Calculated properties

revPBE+D3(BJ) run on In2SSe (Cm, no. 8), free-standing 2D crystal, 2L finished: calculated smallest direct gap = 1.435 eV
PBE+D3 run on Al2AsGaSb2 (Imm2, no. 44) finished: calculated smallest direct gap = 0.578 eV
hybrid DFT (HSE06) run on As3BGa2 (P3m1, no. 156), (11-20) surface plane, 5.8-Å-thick slab finished: calculated smallest direct gap = 0.884 eV
HSE06@PBE run on GeO4Si (I4_1md, no. 109) finished: calculated smallest direct gap = 4.857 eV
vdW-DF-cx run on AsPSi2 (Cm, no. 8), free-standing 2D crystal, layer number N = 1 finished: calculated smallest direct gap = 1.724 eV
HSE06@PBE run on MgO2Pb (P4mm, no. 99), free-standing 2D crystal, 2L finished: calculated smallest direct gap = 2.606 eV
HSEsol run on beta-O5V2, free-standing 2D crystal, 2L finished: calculated smallest direct gap = 3.068 eV [expt.: bulk O5V2 (Pmmn): smallest direct gap 2.3 eV (powder, diffuse reflectance)]
PBE+D3 run on MgZnO2, (110) film, about 8 Å thick ({100} on the underlying cubic axes) finished: calculated smallest direct gap = 2.627 eV
HSE06@PBE run on SSeW (P-3m1, no. 164), free-standing 2D crystal, 4L finished: calculated smallest direct gap = 2.253 eV [expt.: SSeW (alloy, P63/mmc): optical gap 1.77 eV (1 layer, micro-photoluminescence peak)]
HSE06@PBE run on orthorhombic tridymite (O2Si) (C222_1, no. 20), (110) surface plane, 13.2-Å-thick slab finished: calculated smallest direct gap = 3.502 eV [expt.: bulk O2Si (P42/mnm): optical gap 8.75 eV (single crystal, 290 K, optical absorption threshold)]
rSCAN run on anatase-type O2Zr, (110) surface plane, 7.1-Å-thick slab finished: calculated smallest direct gap = 3.788 eV [expt.: bulk O2Zr (monoclinic, P21/c): smallest direct gap 5.3 eV (electron energy loss spectroscopy)]
HSE06@PBE run on BRbSe3 (P2_1/c, no. 14), (001) surface plane, 11.9-Å-thick slab finished: calculated smallest direct gap = 2.549 eV